## Rh in Amm2
PBEsol results
volume per atom: 13.9 Å³ per atom
experiment: Rh (Fm-3m): volume = 13.75 Å³/atom (diffraction)

## Hf4MnOs2Ir in P4/mmm
r2SCAN results
volume per atom: 16.8 Å³ per atom

## Na₂Li₂Ru₇Ga₂Al₆ in P4/nmm, tetragonal, spin-restricted
r²SCAN+rVV10 results
volume per atom: 16.7 Å³ per atom

## TiTaAuN in R3̄m, rhombohedral
r2SCAN results
volume per atom: 13.9 Å³ per atom

## Mn4Al5Si3 in Cm
r2SCAN results
volume per atom: 12.2 Å³ per atom

## CsSc3Te5 in C2/m
r2SCAN results
volume per atom: 33.7 Å³ per atom

## CsHf₂B₆ in Pbcm, orthorhombic
r2SCAN results
volume per atom: 16.9 Å³ per atom

## marcasite-type nickel diarsenide
r2SCAN results
volume per atom: 16.3 Å³ per atom
experiment: volume = 16.29 Å³/atom (diffraction)

## zinc-blende indium antimonide
r²SCAN+rVV10 results
volume per atom: 34.7 Å³ per atom
experiment: volume = 33.85 Å³/atom (diffraction)

## Sr2BiI in C2/c
r²SCAN+rVV10 results
volume per atom: 39.8 Å³ per atom

## Ag₂GeTe₂S in Cmc2₁, orthorhombic
r²SCAN+rVV10 results
volume per atom: 27.4 Å³ per atom

## Cd₆Zn(SH)S₆Cl in Pmn2₁, orthorhombic
r²SCAN+rVV10 results
volume per atom: 23.5 Å³ per atom

## Ti₃Te₂O₁₂ in P312, trigonal
r2SCAN results
volume per atom: 11.4 Å³ per atom

## Zr6Pd16Al7 in Fm-3m
r2SCAN results
volume per atom: 16.1 Å³ per atom

## NASICON-type TlTi₂(PO₄)₃
HSE06 results
volume per atom: 13.2 Å³ per atom

## SnSi2O5 in P21/c
HSE06 results
volume per atom: 19.8 Å³ per atom

## Zr5TiMo12O47Se in P1
r²SCAN+rVV10 results
volume per atom: 15.6 Å³ per atom

## PbTi₁₅O₃₂ in P4̄m2, tetragonal
r2SCAN results
volume per atom: 11.7 Å³ per atom

## NiGaF₇ in P1̄, triclinic
r²SCAN+rVV10 results
volume per atom: 10.9 Å³ per atom

## Ta₂Nb₂SnC₂ in P6₃/mmc, hexagonal, spin-restricted
r2SCAN results
volume per atom: 14.9 Å³ per atom

## ScZrTe₂ in P3̄m1, trigonal
r2SCAN results
volume per atom: 24.8 Å³ per atom

## Li₃Y₄AgSe₈ in R3̄m, rhombohedral
r2SCAN results
volume per atom: 23.5 Å³ per atom

## CdCl₂ (cadmium chloride) in P4₂/mnm, tetragonal
r²SCAN+rVV10 results
volume per atom: 25.0 Å³ per atom
experiment: CdCl2 (R-3m): volume = 24.94 Å³/atom (diffraction)

## Ba₃PN in Pnma, orthorhombic
r2SCAN results
volume per atom: 29.3 Å³ per atom